First-principles data

Formula  Symmetry  System  Theory  Remark  Result  experiment
rhombohedral Mn4O3S3  R32, #155  +1.5% biaxial strain in the (0001) plane  r²SCAN  -  maximum local spin moment 4.309 μB  -
monoclinic Nb3AsP2  Cm, #8  Cm order with 42% unlike pairs  PET-OMAD-S (machine-learned potential)  -  formation energy -1.0 eV atom⁻¹  -
tetragonal RuFe2Pd  P4/mmm, #123  at 2 GPa  GGA-PBEsol  doubtful  magnetization M 0.0 μB/atom  -
tetragonal Fe2B  I4/mcm, #140  -  GGA-PBE  -  magnetization M 1.2 μB/atom  saturation moment per atom 1.27 μB (0 K, absolute saturation)
trigonal ordered In0.5Al0.5N  P3m1, #156  +1.5% biaxial strain in the (0001) plane  LDA  doubtful  average ε_∞ 6.096  -
orthorhombic CoCu2Ni  Cmmm, #65  -  EAM (force field)  without LO-TO splitting  highest phonon wavenumber at q = 0 (without LO–TO splitting) 306 cm^-1  -
rock-salt MgO  -  -  GGA-PBE  -  mass density 3.479 g/cm³; average nearest-neighbour interatomic distance 2.127 Å; unit-cell edge length a 4.253 Å; avg. NN distance at the Mg site (6 neighbors) 2.127 Å  density 3.6 g/cm³ (periclase, 298 K), a = 4.2 Å (fcc)
HfZrO4  Pc  +1% biaxial strain in the (010) plane  PET-OMat-S (machine-learned potential)  -  volume per atom 12 Å^3/atom  -
B1 RbBr  -  -  HSE  -  calculated direct gap E_g,dir 5.560 eV  band gap 7.2 eV
monoclinic ordered CdS0.25Se0.25Te0.5  Pm, #6  at 4 GPa  HSE  -  calculated direct gap E_g,dir 1.111 eV  -
HfZr3O8  P-42m  +2% biaxial strain in the (001) plane, other dimensions held  GGA-PBEsol  without LO-TO splitting  highest phonon wavenumber at q = 0 (without LO–TO splitting) 676 cm^-1  -
La4Pt3O10  I4/mmm  -  MACE-MPA-0 (machine-learned potential)  without LO-TO splitting  highest phonon wavenumber at q = 0 (without LO–TO splitting) 583 cm^-1  -
hexagonal ordered CdS0.5Se0.5  P63mc, #186  -  PET-MAD-S 1.6 (machine-learned potential)  -  formation energy -0.8 eV atom⁻¹  -
orthorhombic Fe2CoPt3Ni2  Pmm2, #25  -  EAM (force field)  -  minimum optical phonon frequency ω_min at the Γ point (imaginary modes negative) 87.45 cm^-1  -
MoSTe  -  2D sheet, +1% biaxial strain in its plane  r²SCAN  doubtful  electron affinity 3.6 eV  -
monoclinic YSc4In2N7  Cm, #8  +3.6% uniaxial strain along [010]  GGA-PBEsol  -  CBM effective mass 0.39 m_0  -